TaPd$_2$ (space group Fmmm) by PET-OMAD-S (machine-learned potential) => volume 15.5 Å³ per atom; vs lab value: TaPd2 (Immm): volume = 15.36 Å³/atom (diffraction)
RuPt4Pd3 (space group I4/mmm) by PBEsol => volume 14.6 Å³ per atom
Tl$_2$TiFCl$_4$ (space group P4/mmm), neutral $\mathrm{V_{F}}$ defect, cell size N$_{atoms}$ = 32 by PBEsol+DMFT => largest local d moment surviving at long times in the paramagnet 1.327 Bohr magnetons, max. d-shell μ$_{inst}$ 1.643 Bohr magnetons
LaVN2 (space group P3121), (10-10) surface, 11.2 Å film by HSE06 (remark: doubtful: it includes the strain energy of another functional's geometry) => surface formation energy 0.97 J/m^2
MgZn$_2$SSe$_2$(010) slab (space group Imm2), 10.0 Å thick by HSE06 => surface formation energy 0.45 J/m^2
HfZrTiTe$_6$ (space group Cm) by TASK => DOS within ~0.2 eV of E$_F$ 0.219 states/eV per atom
MgSnP2O8 (space group C2/m), Ge substituting for P, 1 in 6 by PBEsol => net spin magnetic moment per cell 1 Bohr magnetons, highest spin magnetic moment among all atomic sites 0.493 Bohr magnetons
BaCuBi (space group P63/mmc), Sn substituting for Bi, 1 in 8 by HSE06 => energy of substitution 0.87 eV